First-principles data

compound  space group  system  functional  remark  result  measured
CoCu₅  P4/mmm  -  PBEsol  -  volume 11 Å³ per atom  -
Bi2Te3  -  sheet, -1% biaxial strain in its plane  PBEsol  without LO-TO splitting  top optical phonon 151 cm⁻¹  -
ordered CuAl₀.₂₅Ga₀.₇₅O₂  P3̄m1  -  PET-OMAD-S (machine-learned potential)  -  volume 11 Å³ per atom  -
Cs₂LiBiBr₆  P4/mmm  on the lattice of Cs2LiBiI6  PBEsol  -  mean distance to the nearest neighbour 3.098 Å; mean distance from the Br site to its 2 nearest neighbours 3.023 Å  -
MgCu2-type SrAl₂  Fd3̄m  -  PBE  doubtful  density of states within about 0.2 eV of the Fermi level 0.493 states/eV per atom  -
SrPbSe₂  R3̄m  -  LDA  without LO-TO splitting  top optical phonon 149 cm⁻¹  -
hexagonal indium mononitride  -  -  MS2  -  volume 16 Å³ per atom  volume 15.39 Å³/atom (diffraction)
HfZr₂NbO₈  Pmm2  +1.5% uniaxial strain along [100]  PBEsol  -  computed band gap 0.0 eV  -
Li₄MnCo₃O₈  P2/m  -  r2SCAN  doubtful: the run may have ended in a false, metastable or unconverged electronic or spin state  net moment 0.9 μB per atom  -
Ag₅MnAsO₆  P3̄1c  -  PBE+U  -  lattice constant a 5.712 Å; lattice constant c 12.37 Å  -
Sr₂HfSnO₆  P4/mmm  -  PBE  doubtful  computed smallest direct gap 2.800 eV  -
HfWO₅  Pmma  at 10 GPa  PBEsol  -  volume 12 Å³ per atom  -